Task: estimate the DFT-HSE06 result for AsBrZn₂(112̄0) surface (space group R3m, #160) (6.1 Å film).
Answer: conduction band minimum below the vacuum level 3.46 eV

Q: What does PBE+D3 give for BiF₃(010) surface (space group Pnma, #62) (3.6 Å film)?
A: The conduction band minimum below the vacuum level is 4.26 eV.

Q: What does DFT-PBEsol give for CdMg₂O₄Zn(110) surface (space group P4mm, #99) (4.4 Å film)?
A: The conduction band minimum below the vacuum level is 3.54 eV.

Task: estimate the PBE+D4 result for ordered Mg₀.₅Cd₀.₅Te(112̄0) surface (space group P3m1, #156) (9.2 Å film).
Answer: conduction band minimum below the vacuum level 3.50 eV

Task: estimate the LAK result for a nanosheet of ordered BiBr₁.₅I₁.₅ (remark: doubtful).
Answer: conduction band minimum below the vacuum level 3.86 eV

Task: estimate the RPBE+D3(BJ) result for a nanosheet of ordered GaSe₀.₅S₀.₅ (space group R3m, #160) (1 layer) (remark: doubtful).
Answer: conduction band minimum below the vacuum level 3.77 eV

Q: What does DFT (LDA) give for a nanosheet of ordered WS₁.₅Se₀.₅ (space group P2/m, #10) (1 layer) (remark: doubtful)?
A: The conduction band minimum below the vacuum level is 3.76 eV.

Q: What does DFT-r2SCAN give for a sheet of orthorhombic GeS (space group Pnma) (2 layers)?
A: The conduction band minimum below the vacuum level is 3.43 eV.
As measured, GeS (Pnma) has an electron affinity of 4.11 eV (photoemission ionisation energy minus band gap).